First-principles data

orthorhombic ordered Cs0.2K0.8Cl in Immm / r²SCAN / static dielectric constant 6
α-TeO2 in P41212, -3% biaxial strain in the (110) plane / r²SCAN+D3(BJ) / static dielectric constant 24; vs experiment: unstrained TeO2 (P41212): static permittivity = 23.4 (single crystal, 298 K)
monoclinic Hf2Mg2GeO8 in C2 / GGA-PBEsol / static dielectric constant 16
KTaO3 in R-3 / GGA-PBEsol / static dielectric constant 10; vs experiment: KTaO3 (Pm-3m): static permittivity = 242 (298 K, at 200 kHz)
monoclinic ordered Rb0.25K0.25Na0.5Mg0.25Zn0.75P in Cm / r²SCAN (remark: doubtful) / static dielectric constant 14
orthorhombic AgMgCsS2 in Cmme / r²SCAN+D3(BJ) / static dielectric constant 8
MgCd5Se6 in R3 / r²SCAN / static dielectric constant 9
rhombohedral CaB2SiO6 in R-3, +1% biaxial strain in the (11-20) plane / GGA-PBEsol / static dielectric constant 9
rhombohedral HfMgSe3 in R-3 / GGA-PBEsol / static dielectric constant 26
Li3VO4 in I-42m / GAM / static dielectric constant 7; vs experiment: Li3VO4 (Pmn21): static permittivity = 6.65 (powder, microwave dielectric measurement)
BeMg3Te4 in Cm, -1.5% uniaxial strain along [010], other dimensions held / GGA-PBEsol / static dielectric constant 8
chalcopyrite zinc silicon diarsenide / r²SCAN / static dielectric constant 13
Cu4Zn2Si2SeS7 in Pm / GGA-PBEsol (remark: doubtful) / static dielectric constant 10
orthorhombic Pb4O2F2IBr in Cmm2 / GGA-PBEsol / static dielectric constant 24
K2ThSnSe3S in Pm / r²SCAN / static dielectric constant 23
rhombohedral CaLi2Na2P2 in R-3m / r²SCAN / static dielectric constant 14
CsKAuBi in Ama2 / r²SCAN+D3(BJ) / static dielectric constant 12
cubic SnPtLuLi in F-43m / LDA / static dielectric constant 24
tetragonal Mg2CaH6 in P4/mmm, +2.4% biaxial strain in the (110) plane, other dimensions held / r²SCAN / static dielectric constant 15
akimotoite (MgSiO3) in R-3, -0.75% uniaxial strain along [1-100] / GGA-PBEsol / static dielectric constant 10; vs experiment: unstrained MgSiO3 (enstatite, Pbca): static permittivity = 8 (typical rounded value, at MHz to GHz)
YLuF2Cl4 in C2 / r²SCAN / static dielectric constant 10
rhombohedral HfSnO3 in R3m, started as R3m / GGA-PBEsol / static dielectric constant 25
TiSiC2 in P63mc / GGA-PBEsol (remark: doubtful) / static dielectric constant 24
rhombohedral TlCsO2 in R-3m / r²SCAN+D3(BJ)-ATM / static dielectric constant 16